DFT results

1. AgPdHf<sub>2</sub> (Fm-3m): optB86b-vdW calculated energy band gap 0.0 eV
2. Sc<sub>2</sub>SiGeSe<sub>6</sub> (R3): LDA (VWN) calculated energy band gap 1.1 eV
3. B<sub>4</sub>N<sub>3</sub>P (Pm): hybrid DFT (HSE06) calculated energy band gap 1.7 eV
4. beta-Ta<sub>2</sub>N: rMS-RPBEl calculated energy band gap 0.0 eV [observed: Ta2N (hexagonal, P63/mmc): band gap = 0 eV (metallic, no gap)]
5. CN (Pnnm), +1.6% biaxial strain in the (010) plane: hybrid DFT (HSE06) (remark: doubtful: the k-points may have missed a band edge, or a crossing of bands) calculated energy band gap 5.2 eV
6. Pb<sub>2</sub>TeCl<sub>2</sub> (P-3m1): hybrid DFT (HSE06) calculated energy band gap 2.1 eV
7. MnSe (R-3m): sX-LDA calculated energy band gap 2.4 eV [observed: MnSe (NaCl type, Fm-3m): band gap = 2.5 eV]
8. CoPS (Pmn21): PBEsol+DMFT calculated energy band gap 0.3 eV [observed: CoPS (pyrite-type derivative, tetragonal): band gap = 0.4 eV (298 K)]
9. ZnGePAs (R3m), at 1 GPa: hybrid DFT (HSE06) calculated energy band gap 0.0 eV
10. Mn<sub>3</sub>LiS<sub>4</sub>F<sub>2</sub> (P-3m1), +1% uniaxial strain along [11-20]: rVV10 calculated energy band gap 0.0 eV
11. InGa<sub>3</sub>AsBi<sub>3</sub> (Amm2), +1% biaxial strain in the (001) plane: GAM calculated energy band gap 0.0 eV
12. Al<sub>4</sub>PAs<sub>2</sub>Sb (I-42m), +1% uniaxial strain along [100]: SCAN calculated energy band gap 1.4 eV
13. SnGe<sub>3</sub>C<sub>2</sub> (P3m1), at 5 GPa: DFT-PBEsol calculated energy band gap 0.0 eV
14. NbTaSr<sub>2</sub>O<sub>7</sub> (Cm), -3% biaxial strain in the (001) plane: hybrid DFT (HSE06) calculated energy band gap 5.8 eV
15. BiAgCa (F-43m): AM05 calculated energy band gap 0.0 eV
16. NbLa<sub>2</sub>NaO<sub>6</sub> (R3): DFT-PBEsol calculated energy band gap 3.7 eV
17. BiAg<sub>5</sub>F<sub>8</sub> (C2/m): hybrid DFT (HSE06) calculated energy band gap 3.3 eV
18. Al<sub>3</sub>Cu<sub>2</sub>Ni (Cmmm), on the lattice of PtCu2Al3: SCAN calculated energy band gap 0.0 eV
19. Sn<sub>3</sub>Zn<sub>3</sub>Sb<sub>4</sub>P<sub>2</sub> (Cm): DFT (r2SCAN) calculated energy band gap 0.0 eV
20. Ba2GeTe4 (P21/m): hybrid DFT (HSE06) calculated energy band gap 1.2 eV
21. CdRbCl<sub>3</sub> (P6<sub>3</sub>/mmc), +1.5% biaxial strain in the (10-10) plane: DFT (r2SCAN) calculated energy band gap 4.2 eV
22. ZnCd<sub>3</sub>Se<sub>3</sub>Te (Cm), -1.5% uniaxial strain along [100]: hybrid DFT (HSE06) calculated energy band gap 1.4 eV
23. InNa<sub>2</sub>CsCl<sub>6</sub> (R3): hybrid DFT (HSE06) calculated energy band gap 5.0 eV
24. Ga<sub>4</sub>ZnP<sub>4</sub>S (R3m): r2SCAN+SOC calculated energy band gap 1.8 eV
25. GaInCu<sub>2</sub>Se<sub>2</sub>S<sub>2</sub> (Fmm2): PBEsol+D3(BJ) (remark: doubtful: the gap is so narrow that the bands may be crossed or inverted) calculated energy band gap 0.0 eV [observed: GaInCu2Se2S2 (alloy, I-42d): band gap = 1.56 eV (nanostructure, 295 K, optical absorption)]
26. Ge<sub>5</sub>SSe<sub>3</sub>Te (R3m), at 6 GPa: AM05 calculated energy band gap 0.3 eV
27. Al<sub>5</sub>GaPAs<sub>5</sub> (P3m1), -2.4% biaxial strain in the (0001) plane: MGGAC calculated energy band gap 2.1 eV
28. SnGa<sub>2</sub>ZnN<sub>4</sub> (I-4): revPBE0 calculated energy band gap 2.6 eV
29. Al<sub>2</sub>InP<sub>2</sub>As (Cm), on the lattice of InAl2P2Sb: TPSSh calculated energy band gap 2.0 eV
30. YLiSe<sub>2</sub> (P-3m1): hybrid DFT (HSE06) calculated energy band gap 2.4 eV
31. AgCu<sub>3</sub>Au<sub>4</sub>Sc<sub>4</sub> (I4mm): DFT-PBEsol calculated energy band gap 0.0 eV
32. BeS (P4/nmm): r2SCANh calculated energy band gap 4.3 eV [observed: BeS (F-43m): band gap = 5.5 eV]